{"formula": "monoclinic Co1 Hf1 Pt2 Si4", "sg": "Pm", "xc": "PET-OMat-S (machine-learned potential)", "mean atomic volume [A^3/atom]": 14.9}
{"formula": "monoclinic ordered Sn₀.₅Ge₀.₂₅Si₀.₂₅", "sg": "Pm", "xc": "DFT (PBE)", "mean atomic volume [A^3/atom]": 28.7}
{"formula": "tetragonal ordered Cd₀.₆Hg₀.₄Se", "sg": "I-4m2", "case": "-2.4% biaxial strain parallel to (110)", "xc": "Stillinger-Weber (force field)", "mean atomic volume [A^3/atom]": 27.2}
{"formula": "PdPb4", "sg": "Ccce", "case": "-0.5% uniaxial strain along [010]", "xc": "DFT (PBEsol)", "mean atomic volume [A^3/atom]": 26.8}
{"formula": "Cr3Si-type Mo₃Si", "xc": "r2SCAN meta-GGA", "mean atomic volume [A^3/atom]": 14.6, "expt.": "volume = 14.58 Å³/atom (diffraction)"}
{"formula": "orthorhombic ordered NiGe₀.₅Si₀.₅", "sg": "Pmn2₁", "case": "+2% biaxial strain parallel to (001)", "xc": "DFT (PBEsol)", "mean atomic volume [A^3/atom]": 12.7}
{"formula": "monoclinic Nb1 O4 Y1", "sg": "P2₁", "xc": "DFT (PBEsol)", "mean atomic volume [A^3/atom]": 11.8, "expt.": "Nb1 O4 Y1 (C2/c): volume = 12.36 Å³/atom (diffraction)"}
{"formula": "monoclinic O6 Si2 Ti1", "sg": "C2", "xc": "DFT (PBEsol)", "mean atomic volume [A^3/atom]": 14.7}
{"formula": "monoclinic Ni1 O8 Si2 Sr3", "sg": "C2/c", "xc": "PBE+U", "mean atomic volume [A^3/atom]": 13.1}
{"formula": "TaVCN", "sg": "P3m1", "xc": "DFT (PBEsol)", "mean atomic volume [A^3/atom]": 10.0}
{"formula": "hexagonal B1 N1", "sg": "P-6m2", "xc": "rev-vdW-DF2", "mean atomic volume [A^3/atom]": 8.8, "expt.": "B1 N1 (F-43m): volume = 5.91 Å³/atom (diffraction)"}
{"formula": "trigonal ordered Mg₀.₅Cd₀.₅S₀.₇₅Se₀.₂₅", "sg": "P3m1", "xc": "SevenNet-l3i5 (machine-learned potential)", "mean atomic volume [A^3/atom]": 25.5}
{"formula": "monoclinic Ag3 Cu9 Sn4", "sg": "Pm", "xc": "DFT (PBE)", "mean atomic volume [A^3/atom]": 15.9}
{"formula": "orthorhombic ordered Ta₀.₅Nb₀.₅O₂", "sg": "Pmmm", "case": "+2.4% [010] uniaxial strain", "xc": "r2SCAN meta-GGA", "mean atomic volume [A^3/atom]": 12.0}
{"formula": "Sr2ZnN2", "sg": "I4/mmm", "xc": "PET-OMAD-S+D3(BJ) (machine-learned potential)", "mean atomic volume [A^3/atom]": 17.9, "expt.": "volume = 19.24 Å³/atom (diffraction)"}
{"formula": "hexagonal Fe1 La1 Ni4", "sg": "P-6m2", "xc": "DFT (PBEsol)", "mean atomic volume [A^3/atom]": 14.0}
{"formula": "monoclinic Ni1 Pt2 Zn1", "sg": "C2/m", "xc": "DFT-LDA", "mean atomic volume [A^3/atom]": 13.3}
{"formula": "monoclinic Ge1 O6 Ti2", "sg": "C2", "xc": "MS2", "mean atomic volume [A^3/atom]": 16.6}
{"formula": "trigonal ordered Hg₀.₅Zn₀.₅S₀.₇₅Se₀.₂₅", "sg": "P3m1", "xc": "r2SCAN meta-GGA", "mean atomic volume [A^3/atom]": 23.5}
{"formula": "orthorhombic ordered In₀.₅Ga₀.₅P₀.₅As₀.₅", "sg": "Pmm2", "xc": "MACE-MPA-0 (machine-learned potential)", "mean atomic volume [A^3/atom]": 25.1}
{"formula": "orthorhombic Ce1 Cl1 O1", "sg": "Cmme", "xc": "DFT (PBE)", "mean atomic volume [A^3/atom]": 19.3, "expt.": "Ce1 Cl1 O1 (P4/nmm): volume = 19.08 Å³/atom (diffraction)"}
{"formula": "monoclinic Al3 Ga1 In2 N6", "sg": "Cm", "case": "-1.2% [100] uniaxial strain", "xc": "PET-MAD-S 1.6+D3(BJ) (machine-learned potential)", "mean atomic volume [A^3/atom]": 12.0}
{"formula": "orthorhombic Cr2 F3 O9 V4", "sg": "Amm2", "xc": "PBE+U", "mean atomic volume [A^3/atom]": 10.8}
{"formula": "monoclinic S10 Ta3 V1", "sg": "Pm", "xc": "vdW-DF-C09", "mean atomic volume [A^3/atom]": 26.0}